First-principles data

trigonal CmCu₂P₂ (space group P3̄m1) by r²SCAN → volume 17 Å³/atom
monoclinic Li₅MgAu₆ (space group P2/m) by r²SCAN → volume 15 Å³/atom
tetragonal MgNi₂Al₃ (space group P4/mmm) by r²SCAN → volume 14 Å³/atom
Ba2CeCrO6 (space group I4/mmm) by r²SCAN+U → volume 14 Å³/atom
monoclinic MnCu₄Zn (space group C2/m) by r²SCAN → volume 12 Å³/atom
Cu3Zn(OH)6Cl2 (space group P-3m1) by r²SCAN+U+rVV10 → volume 11 Å³/atom [experimental value: Cu3Zn(OH)6Cl2 (R-3m): volume 10.54 Å³/atom (diffraction)]
orthorhombic Y₂MgAl₂ (space group Cmmm) by r²SCAN → volume 24 Å³/atom
triclinic C₁₅H₁₅ClF₃NO₃S (space group P1̄) by r²SCAN+rVV10 → volume 10 Å³/atom
Ba3UN4 (space group Fmm2) by r²SCAN → volume 21 Å³/atom
rhombohedral CoAu₆Zn₁₂ (space group R3̄m) by r²SCAN → volume 16 Å³/atom
tetragonal Zr₅Si₂Te (space group I4/mcm) by r²SCAN → volume 20 Å³/atom
Ni9Ge2Si (space group P4/mmm) by r²SCAN → volume 11 Å³/atom
tetragonal Ir₅Sn₇ (space group I4mm) by r²SCAN → volume 20 Å³/atom
KNaPo5 (space group Cm) by r²SCAN+rVV10 → volume 38 Å³/atom
tetragonal Mg₃Cu₂Zn (space group P4/mmm) by r²SCAN → volume 16 Å³/atom
cubic Ho₄RhIn (space group F4̄3m) by r²SCAN → volume 26 Å³/atom
monoclinic BSeF (space group Pm) by r²SCAN+rVV10 → volume 15 Å³/atom
orthorhombic Ba₃Pd₂Bi₇ (space group Cmmm) by r²SCAN+rVV10 → volume 32 Å³/atom
LaRh4Sn (space group F-43m) by r²SCAN → volume 18 Å³/atom
triclinic TlMnGe₂Cl₈ (space group P1̄) by r²SCAN+U+rVV10 → volume 27 Å³/atom
orthorhombic Y₆InAl₂ (space group Immm) by r²SCAN → volume 29 Å³/atom
orthorhombic Hf₃Mn (space group Immm) by r²SCAN → volume 19 Å³/atom
tetragonal ScZr₂Rh (space group P4mm) by r²SCAN → volume 20 Å³/atom
hexagonal SrGaSn (space group P6₃/mmc) by r²SCAN → volume 28 Å³/atom [experimental value: volume 27.91 Å³/atom (diffraction)]
tetragonal Pt₂PdAl (space group P4/mbm) by r²SCAN → volume 15 Å³/atom
monoclinic CsSbTe₂ (space group P2₁/c) by r²SCAN+rVV10 → volume 41 Å³/atom
trigonal KCdInBr₆ (space group P3̄1c) by r²SCAN+rVV10 → volume 33 Å³/atom
KMgH2F (space group P4/mmm) by r²SCAN → volume 13 Å³/atom
monoclinic K₂Hg₂Te₂Se (space group C2/m) by r²SCAN+rVV10 → volume 34 Å³/atom
tetragonal SrPr₂Se₄ (space group I4̄2d) by r²SCAN+rVV10 → volume 26 Å³/atom
orthorhombic Ca₂MnGaS₅ (space group Cmc2₁) by r²SCAN → volume 21 Å³/atom
monoclinic Zr₂FeGe₂ (space group C2/m) by r²SCAN → volume 17 Å³/atom